* N₆OSb₄ in Pnnm, No. 58: PBEsol hole mass (harmonic mean over directions) 4.106 m_e, shear modulus (Hill average) 20.19 GPa, Young's modulus (Hill average) 54.20 GPa, Poisson's ratio (Hill average) 0.342, longitudinal speed of sound in a polycrystal 4.503 km/s
* C15 Co₂Ta in Fd3̄m, No. 227: vdW-DF-cx net magnetic moment 0.00 μB per atom
* Nb₂ReSe₈Sn in Cm, No. 8, uniaxially strained by +2.25% along [010]: GAM computed band gap 0.00 eV
* CaFeSi2 in Cmcm, at 10 GPa: PBEsol computed band gap 0.00 eV
* SiC (silicon carbide) in P3m1, No. 156, uniaxially strained by +1% along [11̄00]: EV93 hole mass (harmonic mean over directions) 0.679 m_e, median energy of the optical transitions 7.543 eV [measured: unstrained SiC (6H, P63mc): hole mass = 1 m_e (single overall value)]
* Bi₄CuIn₂Pd in P3m1, No. 156: PET-OMat-S (machine-learned potential) bulk modulus 50 GPa
* Cd₆SrZn₄ in P6̄m2, No. 187: r²SCAN computed band gap 0.00 eV
* Si₄Ta₂TiZr in Pm, No. 6, lattice parameters set to Hf₂ZrTiSi₄ values: r²SCAN computed band gap 0.00 eV
* AlMg₂Ni₂ in Immm, No. 71: PBEsol density of states within about 0.2 eV of the Fermi level 0.444 states/eV per atom
* AlAsGa₃P₃ in Pmm2, No. 25: LAK computed band gap 2.14 eV
* Ga₃SSe₂ in Immm, No. 71: PET-MAD-S 1.6 (machine-learned potential) bulk modulus 66 GPa
* F₂FeS₆ in P1̄, No. 2, in the ferromagnetic phase: r2SCAN+rVV10 largest spin moment on one atom 3.623 μB
* Ag4Co in Ibam: PET-OMat-S (machine-learned potential) (remark: without LO-TO splitting) highest zone-center phonon frequency 224 cm⁻¹
* Cs₂AgBiCl₆ (cesium silver bismuth chloride) in P4/mmm, No. 123, P4/mmm chemical order, 67% hetero-pairs: PET-MAD-S 1.6+D3(BJ) (machine-learned potential) volume 31.4 Å³ per atom [measured: Cs2AgBiCl6 (Fm-3m): volume = 31.43 Å³/atom (293 K, diffraction)]
* Cd3ZnTe2Se2 in Cm, P1 order with 50% unlike pairs: PBEsol volume 29.5 Å³ per atom
* TiIn in P4/mmm: r2SCAN+SOC density of states within about 0.2 eV of the Fermi level 1.157 states/eV per atom
* VWMn4 in P-3m1: PBEsol formation energy -0.15 eV per atom
* BeCd₃S₂Te₂ in Pmm2, No. 25: PBEsol hole mass (harmonic mean over directions) 0.198 m_e, shear modulus (Hill average) 18.54 GPa, Young's modulus (Hill average) 50.01 GPa, Poisson's ratio (Hill average) 0.349, longitudinal speed of sound in a polycrystal 3.884 km/s
* HfTi₄W₅ in P4/mmm, No. 123: PBEsol lowest optical phonon at the zone centre (negative if imaginary) 34.08 cm⁻¹
* Sn2CrTe2F2 in P-4m2, +1.5% biaxial strain in the (001) plane: PBEsol (remark: not the ground state) density of states within about 0.4 eV of the Fermi level 0.562 states/eV per atom, largest spin moment on one atom 3.406 μB, energy relative to the unstrained cell 1.871 meV/atom, mean in-plane stress, positive in tension 0.818 GPa
* Cu₂MnRh₅ in I4/mmm, No. 139, (100) biaxial strain, ε_∥ = +1.6%, ε_⊥ = 0: HSE06 computed band gap 0.00 eV
* AgHfScSe₄ in Imma, No. 74: r²SCAN formation energy -1.41 eV per atom
* MoNb₄Ta₂ in C2/m, No. 12, pressurized to 3 GPa: r²SCAN volume 17.4 Å³ per atom
* Hf3Co2Ru2Si5 in Pmm2: PBEsol volume 15.8 Å³ per atom